Within HSE06, Sr3MgSi2O8 (space group C2/c) is found to have a calculated band gap of 6.64 eV. When Sr3MgSi2O8 (monoclinic P21/a, P21/c) is measured, the band gap is 5.96 eV (powder, diffuse reflectance spectroscopy).

K2Gd2Sb2Se9 (space group C2/m) was studied in r²SCAN+rVV10, where its calculated band gap equals 1.14 eV.

Bi7Cu16CrO32 (space group C2) was studied in r²SCAN+U, where its calculated band gap equals 0.53 eV.

Ca2GeO4 (space group Pbam) was studied in HSE06, where its calculated band gap equals 4.62 eV.

Within HSE06, La3SbO7 (space group Cmcm) is found to have a calculated band gap of 4.62 eV.

MgSO4 (space group Pnma) was studied in HSE06, where its calculated band gap equals 7.90 eV.

Nowotny–Juza LiZnN was studied in HSE06, where its calculated band gap equals 1.95 eV. Experiment gives it a band gap of 1.98 eV (photoacoustic spectroscopy).

Within r²SCAN+rVV10, Cd3Te2S (space group P3m1) is found to have a calculated band gap of 0.55 eV.

Within r2SCAN, AgIn2AsSe2 (space group I-4m2) is found to have a calculated band gap of 0.00 eV.

ScHBr2 (space group P63/mmc) was studied in HSE06, where its calculated band gap equals 3.52 eV.

Within HSE06, MgSnF6 (space group R-3) is found to have a calculated band gap of 7.83 eV.

Within DD-RSH-CAM with spin-orbit coupling, Ba2CdAs2 (space group Cmc21) is found to have a calculated band gap of 1.15 eV.

Within DD-RSH-CAM, C6ON4 (space group P21/c) is found to have a calculated band gap of 8.17 eV.

Within DD-RSH-CAM with spin-orbit coupling, K2AgTaS4 (space group Fddd) is found to have a calculated band gap of 4.45 eV.

HgP2 (space group P43212) was studied in HSE06, where its calculated band gap equals 1.82 eV.

low-temperature monoclinic BiPO4 was studied in HSE06, where its calculated band gap equals 5.33 eV. Measurements on it find an optical gap of 3.8 eV (from a Tauc plot for an indirect gap, at an unstated temperature, by diffuse reflectance, on a powder).

Al2SnSe (space group I-42d) was studied in HSE06, where its calculated band gap equals 1.60 eV.

Ag5SiO4 (space group Pnnm) was studied in HSE06, where its calculated band gap equals 1.53 eV.

Within GW (G0W0 from HSE06), LaSbOSe2 (space group P21/m) (start: HSE06) is found to have a calculated band gap of 0.40 eV. Experimentally, LaSbOSe2 (P4/nmm) has a band gap of 1.0 eV (powder, diffuse reflectance).

Within r²SCAN+rVV10, MgCdTe2 (space group I-42d) is found to have a calculated band gap of 2.12 eV.

Mg(BF4)F (space group C2/c) was studied in DD-RSH-CAM, where its calculated band gap equals 15.13 eV.

Within HSE06, SrMgF4 (space group P21) is found to have a calculated band gap of 9.09 eV.

Within DD-RSH-CAM with spin-orbit coupling, AgAlSiTe4 (space group I-4) is found to have a calculated band gap of 1.64 eV.

Pb3SnTe4 (space group Pm-3m) was studied in r²SCAN+rVV10, where its calculated band gap equals 0.22 eV.

Within HSE06, Mn2CrO4 (space group C2/c) is found to have a calculated band gap of 2.80 eV.

LiSb3O4I2 (space group Amm2) was studied in DD-RSH-CAM with spin-orbit coupling, where its calculated band gap equals 2.20 eV.

Within HSE06, K2Ag2GeSe4 (space group Fddd) is found to have a calculated band gap of 2.02 eV. Experiment gives K2Ag2GeSe4 (orthorhombic) a band gap of 2.0 eV.

2H-WSe2 (space group P63/mmc) was studied in HSE06, where its calculated band gap equals 1.50 eV. In the lab, it shows a band gap of 1.16 eV (single crystal, indirect, photocurrent spectroscopy).

Within HSE06, Pd6Ag3Te (space group P21/m) is found to have a calculated band gap of 0.00 eV.

Within G0W0 with spin-orbit coupling, Ga7AlAs8 (space group F-43m) is found to have a calculated band gap of 1.45 eV.

Within HSE06, Sb2SiTe4 (space group R-3m) is found to have a calculated band gap of 0.57 eV.

Hg8Cd7SbO16 (space group C2/m) was studied in HSE06, where its calculated band gap equals 0.00 eV.